{"compound": "gillespite I (BaFeSi₄O₁₀)", "method": "vdW-DF-cx", "length of lattice vector a [angstrom]": 7.541, "lattice constant c [angstrom]": 16.190, "expt.": "a = 7.52, c = 16.08 Å"}
{"compound": "Mo2C", "space_group": "Pbcn", "method": "HSE06+D3", "length of lattice vector a [angstrom]": 4.650, "b [angstrom]": 5.940, "lattice constant c [angstrom]": 5.130, "expt.": "a = 4.731 Å (powder XRD, on the paper's own axes)"}
{"compound": "GdAg₂", "space_group": "I4/mmm, No. 139", "method": "LDA", "length of lattice vector a [angstrom]": 3.646, "lattice constant c [angstrom]": 9.108, "expt.": "a = 3.728, c = 9.296 Å (MoSi2 type, X-ray diffraction)"}
{"compound": "α-BeH2", "space_group": "Ibam", "method": "BLYP", "length of lattice vector a [angstrom]": 4.389, "b [angstrom]": 9.311, "lattice constant c [angstrom]": 7.760, "expt.": "a = 4.16, b = 9.082, c = 7.707 Å (diffraction, on the paper's own axes)"}
{"compound": "lithium hydroxide", "space_group": "P4/nmm, No. 129", "method": "MS2", "length of lattice vector a [angstrom]": 3.514, "lattice constant c [angstrom]": 4.336, "expt.": "a = 3.56 Å (PbO type)"}
{"compound": "B1 scandium nitride", "method": "r2SCANh", "length of lattice vector a [angstrom]": 4.493, "expt.": "a = 4.505 Å (NaCl type)"}
{"compound": "rock salt barium selenide", "space_group": "Fm3̄m, No. 225", "method": "MS2", "length of lattice vector a [angstrom]": 6.623, "expt.": "a = 6.59 Å (powder, X-ray diffraction)"}
{"compound": "GdRh", "space_group": "Pm-3m", "method": "HSE06+D3", "length of lattice vector a [angstrom]": 3.386, "expt.": "a = 3.443 Å (CsCl type)"}
{"compound": "perovskite terbium scandate", "method": "r2SCAN+rVV10", "length of lattice vector a [angstrom]": 5.716, "b [angstrom]": 7.881, "lattice constant c [angstrom]": 5.420, "expt.": "a = 5.454, b = 5.723, c = 7.915 Å (orthorhombic perovskite, single crystal, Pbnm setting, on the paper's own axes)"}
{"compound": "olivine cadmium orthogermanate", "method": "revTPSS", "length of lattice vector a [angstrom]": 11.263, "b [angstrom]": 6.610, "lattice constant c [angstrom]": 5.252, "expt.": "a = 11.12, b = 6.57, c = 5.19 Å (diffraction, on the paper's own axes)"}
{"compound": "AlB2-type hafnium diboride", "space_group": "P6/mmm, No. 191", "method": "PBEsol", "length of lattice vector a [angstrom]": 3.128, "lattice constant c [angstrom]": 3.446, "expt.": "a = 3.142, c = 3.476 Å"}
{"compound": "CTGS", "space_group": "P321, No. 150", "method": "PBEsol", "length of lattice vector a [angstrom]": 8.085, "lattice constant c [angstrom]": 4.972, "expt.": "a = 8.107, c = 4.982 Å (single crystal, single-crystal X-ray diffraction)"}
{"compound": "berthierite (FeSb2S4)", "space_group": "Pnma", "method": "B3LYP", "length of lattice vector a [angstrom]": 12.088, "b [angstrom]": 3.807, "lattice constant c [angstrom]": 15.818, "expt.": "a = 11.423, b = 3.765, c = 14.174 Å (diffraction, on the paper's own axes)"}
{"compound": "KBOC", "space_group": "R3m, No. 160", "method": "PBE0", "length of lattice vector a [angstrom]": 10.070, "lattice constant c [angstrom]": 8.973, "expt.": "a = 10.062, c = 8.836 Å (X-ray diffraction)"}
{"compound": "barium azide", "space_group": "P2₁/m, No. 11", "method": "PBE", "length of lattice vector a [angstrom]": 5.514, "b [angstrom]": 4.422, "lattice constant c [angstrom]": 9.792, "crystallographic angle β [degrees]": 99.11, "expt.": "a = 5.448, b = 4.399, c = 9.613 Å (single crystal, single-crystal X-ray diffraction, on the paper's own axes)"}
{"compound": "NaYbP₂S₆", "space_group": "P1̄, No. 2", "method": "LDA", "length of lattice vector a [angstrom]": 6.727, "b [angstrom]": 6.932, "lattice constant c [angstrom]": 8.833, "unit cell angle ∠(b, c) [degrees]": 88.15, "crystallographic angle β [degrees]": 87.53, "unit-cell parameter γ [degrees]": 89.42}